Computed values

We ran HSE06 on Au2Ga2Sn in P-3m1 and found that its calculated band gap Eg is 0.0 eV. We ran HSE06+D3 on O1-NiO2 in P-3m1 and found that its calculated band gap Eg is 2.7 eV. We ran LDA on Hg2SeTe2Zn in I-4m2 and found that its lowest zone-center optical phonon frequency (negative if imaginary) is 24.79 cm^-1. We ran MACE-MPA-0 (machine-learned potential) on Ga3Ir2Pd in P4/mmm and found that its stiffness matrix element C44 is 47.10 GPa, its isotropic Poisson ratio (VRH) is 0.398, its polycrystalline P-wave velocity is 4.324 km/s, its polycrystalline shear wave velocity is 1.782 km/s and its θD from the mean sound velocity is 246.7 K. When K2NiF4-type Ba2O4Sn (uniaxial [001] strain of +0.5%) is calculated with rigid-ion Morse (force field), the strain energy per atom is 0.203 meV per atom and the axial stress under uniaxial loading (tensile positive) is 0.779 GPa. We ran r2SCAN on InRbS4Y2 in P-6m2 (+2% biaxial strain parallel to (11-20)) and found that its lattice parameter a is 4.070 Å, its unit cell dimension c is 15.47 Å, its ρ is 3.850 g/cm³, its mean nearest-neighbour (NN) spacing is 2.899 Å, its shortest Y nearest-neighbour distance is 2.764 Å and its distance from Y to its farthest first-shell neighbor is 2.794 Å. When Mg2ScPd2 in C2/m is calculated with BEEF-vdW, the mean atomic volume is 18 Å³/atom. When unstrained Ge3N4 (Fd-3m) is measured, the highest zone-centre phonon is 856 cm⁻¹ (powder, Raman spectroscopy). We ran PET-OMAD-S (machine-learned potential) on γ-Ge3N4 (uniaxial [001] strain of -1%) (remark: without LO-TO splitting) and found that its highest optical phonon frequency at Γ is 824 cm^-1. Experiment gives Pt3V (Pm-3m) a volume of 14.59 Å³/atom (diffraction). We ran r2SCAN on Pt3V in Pm-3m and found that its mean atomic volume is 15 Å³/atom. We ran HSE06 on TiZnZr in I4mm and found that its lowest zone-center optical phonon frequency (negative if imaginary) is 164.7 cm^-1. When IrNi3Ru5 in P31m is calculated with PBEsol+DMFT, the max. long-lived d moment (PM state) is 0.184 μB, the highest instantaneous on-site magnetic moment of the d electrons is 1.583 μB and the mass enhancement m*/m is 1.413. We ran HSE06 on AuCs3I2 in I4/mmm and found that its calculated band gap Eg is 3.4 eV. We ran PBEsol on Sc2AgGa3 in Pmm2 and found that its mean atomic volume is 18 Å³/atom. We ran PBEsol on Y6Al2O in Fm-3m and found that its Hill shear modulus is 42.21 GPa, its E_Hill is 104.8 GPa, its stiffness matrix element C11 is 115.2 GPa, its stiffness matrix element C12 is 43.92 GPa, its stiffness matrix element C44 is 47.28 GPa and its isotropic Poisson ratio (VRH) is 0.242. Experimentally, GeS2 (amorphous, glass) has an optical gap of 3.2 eV (approximate). We ran r2SCAN on GeS2 in I-42d and found that its calculated band gap Eg is 3.0 eV. We ran CHGNet 0.3.0 (machine-learned potential) on MgSe in P42/mnm (+1.6% biaxial strain parallel to (100)) and found that its mean atomic volume is 28 Å³/atom. When BGa3P4 in Pmm2 is calculated with PET-MAD-S 1.6 (machine-learned potential), the Hill shear modulus is 65.79 GPa, the E_Hill is 159.9 GPa, the isotropic Poisson ratio (VRH) is 0.215, the calculated Vickers hardness (empirical relation) is 9.934 GPa, the polycrystalline P-wave velocity is 6.720 km/s and the polycrystalline shear wave velocity is 4.049 km/s. When Ba4O5Zn in I4 is calculated with rigid-ion Morse (force field) (remark: doubtful: it relaxed to a cell whose proportions differ from the given one's by over 8%), the lowest zone-center optical phonon frequency (negative if imaginary) is -108.2 cm^-1. When Sn7Ge3Si2 in P3m1 is calculated with LDA, the mean atomic volume is 29 Å³/atom. When AlIn2Mg in I-4m2 is calculated with HSE06 (remark: without LO-TO splitting), the highest optical phonon frequency at Γ is 194 cm^-1. When CuNiTi4 in P4/mmm is calculated with LDA (remark: without LO-TO splitting), the highest optical phonon frequency at Γ is 330 cm^-1. As measured, In2S3 (R-3c) has a volume of 21.83 Å³/atom (diffraction). When In2S3 in Pbcn is calculated with SCAN+rVV10, the mean atomic volume is 21 Å³/atom. We ran PBEsol on NbMo5PtAg in Pmm2 and found that its θD from the mean sound velocity is 334.8 K. We ran PBEsol on Cu2CdGeSSe3 in Cm (at 2 GPa) and found that its lowest zone-center optical phonon frequency (negative if imaginary) is 42.41 cm^-1.